trigonal lithium silver oxide (Li2Ag4O3) (P-3m1), at 6 GPa | rSCAN | density of states within about 0.2 eV of the Fermi level 0.433 states/eV per atom
tetragonal Zr2PbSiO8 (I-4m2) | PET-MAD-S 1.6 (machine-learned potential) | volume 12.5 Å³ per atom
orthorhombic Zr2Nb3CN4 (Immm), cell parameters taken from Ti2Nb3CN4 | PBEsol | mean distance to the nearest neighbour 2.144 Å | mean distance from the Zr site to its 6 nearest neighbours 2.173 Å
orthorhombic intermetallic MnAu3 (Cmmm) | PBEsol (remark: not the ground state) | density of states within about 0.2 eV of the Fermi level 0.444 states/eV per atom | mean Fermi velocity 5.774 10⁵ m/s | spin polarisation near the Fermi level -30.18 % | largest spin moment on one atom 3.924 μB
Mn2BiAs (P-6m2) | LDA | volume 17.9 Å³ per atom
4H-Ge (P63/mmc), under biaxial strain of +2% in the (0001) plane, other dimensions fixed | GFN1-xTB (tight binding) | calculated band gap 0.00 eV
rhombohedral titanium tantalum carbide (TiTaC2) (R-3m) | r2SCAN+rVV10 | density of states within about 0.2 eV of the Fermi level 0.277 states/eV per atom
tetragonal intermetallic La6PbSn (P4/mmm) | PBE | volume 32.6 Å³ per atom
cubic yttrium manganese iron oxide (Y2MnFeO6) (Fm-3m), cell parameters taken from La2MnFeO6 | PBE | net moment 0.70 μB per atom
isoferroplatinum (FePt3) | PBEsol (remark: not the ground state) | density of states within about 0.2 eV of the Fermi level 1.143 states/eV per atom | mean Fermi velocity 2.971 10⁵ m/s | spin polarisation near the Fermi level -40.50 % | largest spin moment on one atom 3.144 μB | Drude plasma energy (mean over directions) 5.837 eV | resistivity times mean free path, ρλ (mean over directions) 7.501 10⁻¹⁶ Ω m² [lab value: ordered moment = 3.3 μB (Cu3Au type, for Fe, atomically ordered, neutron diffraction)]
tetragonal Cu2Fe2PAs (P4mm) | PET-OMat-S (machine-learned potential) | lowest optical phonon at the zone centre (negative if imaginary) 89.65 cm⁻¹
tetragonal GeO2, (100)-plane biaxial strain: +2% | revPBE+D3(BJ) | volume 9.7 Å³ per atom [lab value: unstrained GeO2 (P42/mnm): volume = 9.20 Å³/atom (diffraction)]